Simulation summary

crystal & space group & case & theory & remark & mean atomic volume [Å³ per atom] & experiment \\
\hline
In$_2$AlN$_2$As & Pm & - & PBEsol & - & 17 & - \\
Co3TlN & Pm-3m & no spin & PBE & - & 12 & - \\
CsCl-type RuAl & - & under uniaxial strain of -3% in the [001] direction & LDA & - & 13 & unstrained RuAl (Pm-3m): volume = 13.39 Å³/atom (diffraction) \\
LuGa3 & Pm-3m & - & optB88-vdW & - & 19 & volume = 18.11 Å³/atom (diffraction) \\
AlF3 & Pm-3m & - & PET-MAD-S 1.6 (machine-learned potential) & - & 12 & AlF3 (R-3c): volume = 10.92 Å³/atom (diffraction) \\
Zn4ZrSb2As2 & P4/mmm & -1.5% biaxial strain in the (001) plane & PET-OMAD-S (machine-learned potential) & - & 21 & - \\
Si3Ge2Sn & Imm2 & -0.5% biaxial strain in the (001) plane & GFN1-xTB (tight binding) & - & 24 & - \\
WZrS3Se & P3m1 & - & GFN1-xTB (tight binding) & doubtful: it relaxed to a cell whose proportions differ from the given one's by over 8% & 19 & - \\
MgO & - & - & PET-OMat-S (machine-learned potential) & - & 10 & volume = 9.34 Å³/atom (diffraction) \\
NbMoRuCo & Pmmm & biaxial ε$_∥$ = -1%, (100) plane & PET-OMat-S (machine-learned potential) & - & 14 & - \\
YScO3 & Pnma & - & PBE & - & 13 & - \\
SrCaFe$_2$O$_6$ & P4/mmm & biaxial ε$_∥$ = +1.5%, (100) plane & SevenNet-l3i5 (machine-learned potential) & - & 12 & - \\
In2GeSiO7 & Cm & - & SevenNet-0 (machine-learned potential) & - & 13 & - \\
SiGe & P-3m1 & - & PBE & - & 22 & - \\
Sr2ScNbO6 & P4/mmm & - & rSCAN & - & 13 & - \\
CsTiICl$_2$ & P4/mmm & - & PET-OMat-S (machine-learned potential) & - & 32 & - \\